{"compound": "GeTe", "space_group": "I4mm", "method": "optB86b-vdW", "volume [Å³/atom]": 27, "experiment": "GeTe (Fm-3m): volume = 27.27 Å³/atom (diffraction)"}
{"compound": "BaPb2P2", "space_group": "P-3m1, no. 164", "method": "HSE06 hybrid DFT", "computed band-gap energy [eV]": 0.6}
{"compound": "rosiaite-type SrSb2O6", "method": "HSE06 hybrid DFT", "computed minimum vertical gap between the valence and conduction bands [eV]": 5.14, "mass density [g/cm3]": 5.43, "ΔE vs. competing phases [meV/atom]": -127}
{"compound": "LiAcSbH", "space_group": "P3m1, no. 156", "method": "r2SCAN meta-GGA", "hydrostatic piezoelectric strain constant [pC/N]": 5.6, "minimum principal piezoelectric strain coefficient for a field along the polar axis [pC/N]": -4.0, "orientation-optimized shear piezoelectric coefficient [pC/N]": 16.9, "maximum thickness-shear electromechanical coupling coefficient k² [%]": 5.5}
{"compound": "LaRhO3", "space_group": "Pnma, no. 62", "method": "r2SCAN meta-GGA", "mean refractive index change per unit pressure [10⁻³ per GPa]": -5.05, "stress-optical constant C_max [per TPa]": 30.95, "maximum acousto-optical figure of merit n⁶p²/(ρv³) for longitudinal sound waves [10⁻¹⁵ s³/kg]": 28.85, "maximum Brillouin figure of merit n⁷p²/(ρv) [10⁻⁹ m² s/kg]": 492.1}
{"compound": "InOCl", "space_group": "Pmmn, no. 59", "method": "r²SCAN+rVV10", "volume [Å³/atom]": 19}
{"compound": "Pb2SeI2", "space_group": "R-3m, no. 166", "method": "r²SCAN+rVV10", "magnetic moment per atom [μB per atom]": 0.0}
{"compound": "PbSnS2", "space_group": "R3m", "method": "r²SCAN+rVV10", "volume [Å³/atom]": 25}
{"compound": "Sc2Sn7", "space_group": "I-4m2, no. 119", "system": "wavelength: 633, thickness: 10", "method": "DFT (PBEsol)", "minimum plasma energy over polarizations [eV]": 2.18, "principal plasma energy ratio ħω_p,mid/ħω_p,max": 1, "reflectance R at λ = 633 nm [%]": 74, "quasi-static Q_LSPR (−ε1/ε2) at 633 nm": 0.88, "CIE 1976 lightness (L*)": 88, "a* value": 1}
{"compound": "Ta(TeO3)2Cl", "space_group": "P-1, no. 2", "method": "r²SCAN+rVV10", "volume [Å³/atom]": 16}
{"compound": "PdPtBi2", "space_group": "P-3m1", "method": "r2SCAN meta-GGA", "mass density [g/cm3]": 13.08, "ΔE vs. competing phases [meV/atom]": -6, "energy of cohesion [eV per atom]": 3.88, "density of states at the Fermi energy [per eV per atom]": 0.50}
{"compound": "VSbO4", "space_group": "C2/c, no. 15", "method": "r²SCAN+rVV10", "mass density [g/cm3]": 5.12, "ΔE vs. competing phases [meV/atom]": 87, "energy of cohesion [eV per atom]": 5.24, "experiment": "VSbO4 (P42/mnm): density = 5980 kg/m³"}